{"compound": "hexagonal CuS", "space_group": "P63mc", "method": "MACE-MPA-0 (machine-learned potential)", "remark": "doubtful: it includes the strain energy of another functional's geometry", "ΔE_f [eV atom⁻¹]": -0.15, "measured": "CuS (covellite, P63/mmc): formation enthalpy -53.1 kJ/mol (298.15 K)"}
{"compound": "orthorhombic MgGeN2", "space_group": "Pna21", "method": "HSE06@PBE", "calculated band gap [eV]": 4.09, "measured": "MgGeN2 (Pna21): band gap 4.28 eV (film, optical transmittance)"}
{"compound": "MgZnO2", "space_group": "Cmmm", "system": "-1.6% biaxial strain in the (001) plane", "method": "PBE+D3", "minimum optical phonon frequency ω_min at the Γ point (imaginary modes negative) [cm⁻¹]": 15.90}
{"compound": "LaIrGe", "space_group": "I41md", "system": "+1.6% uniaxial strain along [001]", "method": "r²SCAN", "unit-cell edge length a [Å]": 4.349, "lattice parameter c [Å]": 14.43, "crystallographic density D_x [g/cc]": 9.824, "mean distance to the closest neighbouring atom [Å]": 2.687, "d_min(Ir–first shell) [Å]": 2.455, "longest Ir–neighbour distance in the first coordination sphere [Å]": 2.468}
{"compound": "trigonal CuCoSbP", "space_group": "P3m1", "method": "PBE", "remark": "without LO-TO splitting", "highest phonon wavenumber at q = 0 (without LO–TO splitting) [cm⁻¹]": 289}
{"compound": "monoclinic GeSiN2O", "space_group": "Cm", "system": "biaxial ε_∥ = -0.5%, (001) plane", "method": "PET-OMat-S (machine-learned potential)", "cell volume per atom [A^3/atom]": 13.1}
{"compound": "cubic CoTi", "space_group": "Pm-3m", "method": "PET-OMat-S (machine-learned potential)", "remark": "without LO-TO splitting", "highest phonon wavenumber at q = 0 (without LO–TO splitting) [cm⁻¹]": 219}
{"compound": "Sc2SeTe2", "system": "ultrathin sheet", "method": "LDA", "minimum optical phonon frequency ω_min at the Γ point (imaginary modes negative) [cm⁻¹]": 54.03}
{"compound": "tetragonal TiNiLa2O6", "space_group": "P4/mmm", "method": "PBEsol", "crystallographic density D_x [g/cc]": 6.933, "mean distance to the closest neighbouring atom [Å]": 2.062, "unit-cell edge length a [Å]": 3.873, "lattice parameter c [Å]": 7.670, "average distance from the Ti site to its 6 nearest neighbors [Å]": 1.927}
{"compound": "SmCr6Pb4", "space_group": "Amm2", "method": "PBE", "ΔE_f [eV atom⁻¹]": 0.50}
{"compound": "monoclinic HfGeSiO6", "space_group": "P2", "method": "PBE", "unit-cell edge length a [Å]": 5.359, "b [Å]": 6.138, "lattice parameter c [Å]": 5.651, "crystallographic density D_x [g/cc]": 3.771, "mean distance to the closest neighbouring atom [Å]": 1.705, "conventional-cell β [°]": 117.3}
{"compound": "Ba2MnHgS4", "space_group": "P4/mmm", "system": "spins alternating (001) planes", "method": "HSE03", "largest single-site spin moment (m_max) [μB]": 4.213}